Simulation summary

Formula; Symmetry; Case; Method; Remark; Result; measured
cubic Hf4Ni7Ge6; #229; palladium substitutional on nickel (6-fold site), 14.3% Pd; LDA; -; density of electronic states g(E) within roughly 0.4 eV on either side of the Fermi level 0.702 states/eV per atom; -
cubic Hf3ZrN4; #221; carbon substitutional on nitrogen (next to 6 Hf), 12.5% C; PBEsol; -; density of electronic states g(E) within roughly 0.4 eV on either side of the Fermi level 0.299 states/eV per atom; -
NaCl-type terbium mononitride; -; -; PBE; -; volume per atom 14.8 Å³ per atom; volume = 15.01 Å³/atom (diffraction)
orthorhombic GaAl2As3; #44; (010) surface, 18.3 Å film; PBE; -; IP 5.14 eV; -
Sn2AsI; R-3m; -; RPBE; -; calculated VBM–CBM gap 0.00 eV; -
monoclinic silver diphosphide; #14; neutral interstitial silver, 24-atom cell, P-rich; PET-OMat-S (machine-learned potential); -; defect formation energy 1.86 eV; -
In2GaAs3; I-4m2; -; LDA; -; "a 4.159 Å; lattice parameter c 17.70 Å"; -
HfNbC2; P4/mmm; neutral Nb vacancy, 32-atom cell; PBEsol; -; density of electronic states g(E) within roughly 0.4 eV on either side of the Fermi level 0.264 states/eV per atom; -
TlBi2; P6/mmm; (11-20) surface, 8.6 Å film; PBE; doubtful; density of electronic states g(E) within roughly 0.2 eV on either side of the Fermi level 0.493 states/eV per atom; -
tetragonal Hf2TiCN2; #139; -; PET-OMat-S (machine-learned potential); -; volume per atom 11.3 Å³ per atom; -
cubic In4AsP3; #215; germanium substitutional on phosphorus, 1 in 12; PBE; doubtful; substitutional energy 1.30 eV; -
diamond-cubic Ge; Fd-3m; -; r2SCAN; -; largest normal-mode wavenumber at the simulation cell's Brillouin-zone center 295.9 cm-1; -
ilmenite-type LN; #148; (10-11) surface, 4.3 Å film; HSE06@PBE; -; calculated smallest direct gap 5.190 eV; bulk LiNbO3 (R3c): smallest direct gap = 4.12 eV (optical absorption)
monoclinic MoIrO4; #14; -; TPSS; doubtful: it includes the strain energy of another functional's geometry; formation energy from the elements -1.29 eV atom⁻¹; -
tantalum(IV) sulfide; -; neutral sulfur antisite on the tantalum site in a sheet, 36-atom cell; WC; -; density of electronic states g(E) within roughly 0.4 eV on either side of the Fermi level 0.496 states/eV per atom; -
hexagonal niobium monosulfide; #187; (11-20) surface, 8.2 Å film; PBEsol; -; density of electronic states g(E) within roughly 0.2 eV on either side of the Fermi level 0.803 states/eV per atom; -
orthorhombic Cs3KP2O6F2; #31; -; PBEsol; -; volume per atom 19.3 Å³ per atom; -
tetragonal hafnia; -; titanium substitutional on hafnium, under +0.5% of biaxial strain in the (001) plane, 1 in 8; PBEsol; -; "a 3.570 Å; lattice parameter c 5.021 Å; average distance from the dopant site to its 4 nearest neighbors 1.882 Å; change in average atomic volume -1.936 %"; -
monoclinic Pb4Sn2S4TeSe; #5; -; PET-OMat-S (machine-learned potential); doubtful: the cell and its end members may not have kept one structure; enthalpy of mixing ΔH_mix from the Imm2 end members Pb2SnS2Se and Pb2SnS2Te 0.598 meV/atom; -
orthorhombic In2Sb2Se3Te3; #44; -; PBE; -; density of electronic states g(E) within roughly 0.4 eV on either side of the Fermi level 0.396 states/eV per atom; -
Na3AsS4; I-43m; -; PBEsol; -; a 6.994 Å; -
copper tungsten sulfide; -; arsenic substitutional on sulfur in a sheet, 12.5% As; r2SCAN; doubtful; IP 5.64 eV; -
cubic Laves phase Pt2Y; -; neutral platinum antisite on the yttrium site, 24-atom cell; LDA; -; "average nearest-neighbor outward relaxation at the defect site -0.054 Å; displacement d_max of the most displaced host atom 0.339 Å"; -
NaCuCl2; P3m1; (11-20) surface, 6.1 Å film; HSE06; -; electron affinity (EA) 2.23 eV; -
monoclinic sodium aurate; #12; (100) surface, 6.0 Å film; LDA; doubtful: it includes the strain energy of another functional's geometry; E_surf 0.33 J m⁻²; -
Co; Fm-3m; -; PET-OMat-S (machine-learned potential); -; volume per atom 10.9 Å³ per atom; volume = 11.13 Å³/atom (diffraction)
InN; -; (10-10) film, about 12 Å thick, with Ga for the outermost In; r2SCAN; -; calculated smallest direct gap 0.534 eV; -
tetragonal Sc6GaAlC2; #123; -; PBEsol; doubtful: the average over energy may be far from the value at the Fermi level itself, and can even change the other way; density of electronic states g(E) within roughly 0.4 eV on either side of the Fermi level 0.345 states/eV per atom; -
tetragonal Zn2GeS4; #121; (101) surface, 14.0 Å film; LDA; -; "⟨d_NN⟩ 2.220 Å; film thickness t from the outermost nuclear positions 12.98 Å; shortest interatomic contact 2.158 Å"; -
orthorhombic WGeSi; #63; arsenic substitutional on silicon, 1 in 12; MACE-MPA-0 (machine-learned potential); -; substitutional energy 1.05 eV; -
cubic AuAlGa; #216; (110) surface, 8.5 Å film; PET-MAD-S 1.6 (machine-learned potential); -; E_surf 1.09 J m⁻²; -
orthorhombic Ga2AlSb3; #20; (110) surface, 17.4 Å film; PBEsol; -; electron affinity (EA) 4.10 eV; -